Calculations on a sheet of Sb2Te3 in R-3m (1 layer) with vdW-DF-cx yield an ionization potential of 5.0 eV. With r²SCAN+rVV10, we obtain for a (11-20) slab of ordered Hg0.4Zn0.6S (≈8-Å-thick layer with the outermost S substituted by Se, indices in the ordered crystal's lattice basis) a calculated band gap of 1.8 eV. With r²SCAN, we obtain for zinc-blende AlAs in F-43m a calculated band gap of 1.9 eV. Measurements on it find a band gap of 2.16 eV. Calculations on monoclinic Ga5PN3As in Cm with PET-MAD-S 1.6 (machine-learned potential) yield an isotropic aggregate V_P of 6.179 km/s, a S-wave velocity of the polycrystalline material of 3.501 km/s and a Debye temperature from elastic wave velocities of 472.3 K. Calculations on the (100) facet of tetragonal MgNb2O6 in P-421m (film 9.5 angstroms in thickness) with HSE06@PBE yield a CBM depth below vacuum of 3.9 eV. With r²SCAN, we obtain for the (010) facet of orthorhombic ordered Ta0.5Nb0.5 in Cmmm (film 18.6 angstroms in thickness) (remark: doubtful: it includes the strain energy of another functional's geometry) a γ_surf of 2.4 J/m2. Calculations on the (010) facet of orthorhombic Sc2AlN3 in Immm (film 4.5 angstroms in thickness) with LDA yield an ionization potential of 4.1 eV. With SevenNet-l3i5 (machine-learned potential), we obtain for the (010) facet of orthorhombic MgZn2O3 in Imm2 (film 19.6 angstroms in thickness) a γ_surf of 0.9 J/m2. Calculations on the (010) surface of WPtNi in Imm2 (7.5 Å film) with GGA-PBE yield a density of states within about 0.2 eV of the Fermi energy of 1.091 states/eV per atom. Calculations on SnGeBi4Te8 in C2/m with rev-vdW-DF2 yield an E_form of -0.2 eV/atom. Calculations on a substitutional selenium impurity at the antimony site in trigonal InGaSbAs in P3m1 (25% Se-doped) with GGA-PBEsol yield a density of states within about 0.4 eV of the Fermi energy of 0.201 states/eV per atom. Calculations on the (010) facet of orthorhombic Ti2PtNiSi2 in Pmc21 (film 7.2 angstroms in thickness) with r²SCAN (remark: doubtful: it includes the strain energy of another functional's geometry) yield a γ_surf of 2.6 J/m2. With GGA-PBEsol, we obtain for neutral interstitial lanthanum in hexagonal La2O3 (simulation box of 30 atoms) (remark: doubtful) a cell spin magnetic moment of 0.321 μ_B and a maximum spin magnetic moment on a single atom of 0.073 μ_B. Calculations on a substitutional tin impurity at the silicon site in stishovite (SiO2) in P42/mnm (substituted fraction x = 1/16) with GGA-PBE (remark: doubtful) yield a substitutional energy of 4.8 eV. With MACE-MPA-0 (machine-learned potential), we obtain for TaWGe2Si2 in C2/m (remark: without LO-TO splitting) a top zone-centre optical mode of 318 cm^-1. With HSE06@PBE, we obtain for a sheet of WSSe in R3m (2 layers) (remark: doubtful) an ionization potential of 4.5 eV.